Simulation summary

Formula, Symmetry, Case, Method, Theoretical band gap [eV], observed
Sr₃SeTe₂, "Immm, No. 71", -, DFT-HSE06, 2.53, -
Ag2SiS3, Cmc21, -, DFT-HSE06, 2.44, -
Ti₄Ni₅Ag₃Al₄, "P4̄3m, No. 215", -, DFT-HSE06, 0.00, -
SrH₂S₂, "P3̄m1, No. 164", "ultrathin sheet, 2 monolayers", HSEsol, 4.77, -
Zr₃Au₂Zn₄, -, "(001)-oriented slab, ~14 Å slab cut parallel to the {10-11} planes of the hexagonal parent structure", DFT-HSE06, 0.00, -
Ba4SnTe3S12, Pm, -, HSEsol, 1.62, -
(112̄0) Zr₂Nb₂CN₃ surface, "R3m, No. 160", 7.9 Å thick, DFT-PBEsol, 0.00, -
Ag₂CdSnS₃Se, "Cm, No. 8", -, M06-2X, 3.73, -
InAlBSb₃, "Cm, No. 8", -, DFT-HSE06, 0.21, -
(010) La₂AlSi surface, "Pmc2₁, No. 26", 18.2 Å thick, r2SCAN+rVV10+SOC, 0.00, -
(100) Zr₄IrGa surface, "I422, No. 97", 6.6 Å thick, DFT-HSE06, 0.00, -
CuHg2AlSe4, I-4, -, DFT-HSE06, 0.87, -
wurtzite aluminum phosphide, -, -, DFT-r2SCAN, 2.30, "AlP (F-43m): band gap 2.5 eV (4 K, excitonic edge of the indirect gap)"
(110) Ti₅Rh₄Pt surface, "P4/mmm, No. 123", 8.2 Å thick, HISS, 0.00, -
(001) La₄Y₄Sc surface, "I4/mmm, No. 139", 10.1 Å thick, DFT-HSE06, 0.00, -
Rb5Cl4I, C2/m, "(100) surface, 20.5 Å film", DFT (LDA), 3.10, -
CoIr₃Sb₄P₄, "P1, No. 1", -, SCAN, 0.74, -
Ti₄GaGeN₂, "P6̄m2, No. 187", -, DFT-HSE06, 0.00, -
(100) Pt₂GeSi surface, "Pmc2₁, No. 26", 9.1 Å thick, HISS, 0.00, -
HfGe2BiO8, -, "(100) film, about 10 Å thick, with Se for the outermost O", DFT-HSE06, 0.00, -
NiPtAl4, P4/mmm, -, N12-SX, 0.00, -
(311) L12 VPt₃ surface, -, 4.7 Å thick, DFT-r2SCAN, 0.00, -
(110) Hf₅CoZn₄ surface, "P4/mmm, No. 123", 6.8 Å thick, DFT (LDA), 0.00, -
CsCl-type CsH, Pm-3m, -, DFT-HSE06, 3.58, CsH (Fm-3m): band gap 4.4 eV (at zero pressure)